Simulation summary

We ran DFT-LDA on RuS2 [P-3m1] and found that its density of states within about 0.2 eV of the Fermi level is 1.313 states/eV per atom and its mean Fermi velocity is 2.308 10⁵ m/s. When EuCo4Sb3 [P4/mmm] is calculated with MACE-MPA-0 (machine-learned potential) (remark: without LO-TO splitting), the highest zone-center phonon frequency is 233 cm⁻¹. We ran DFT-LDA on Mn5Ga [Cmmm] (+1% isotropic strain within the (001) plane) and found that its density of states within about 0.2 eV of the Fermi level is 1.142 states/eV per atom, its spin polarisation near the Fermi level is 32.66 % and its largest spin moment on one atom is 2.469 μB. When Pt5Ru2Al7 [Cmmm] is calculated with BEEF-vdW, the volume is 14.4 Å³ per atom. When CeSi2 [I41/amd] is calculated with HSE06 hybrid DFT, the density of states within about 0.2 eV of the Fermi level is 0.914 states/eV per atom. We ran vdW-DF-C09 on SrO2 [Pa-3] and found that its volume is 15.7 Å³ per atom. In experiments on SrO2 (I4/mmm), the volume is 13.76 Å³/atom (diffraction). When BaTaP2 [R-3m] is calculated with PET-MAD-S 1.6 (machine-learned potential), the volume is 22.4 Å³ per atom. When Ge-III is calculated with HSE06 hybrid DFT, the calculated smallest direct gap is 1.022 eV and the median energy of the optical transitions is 2.959 eV.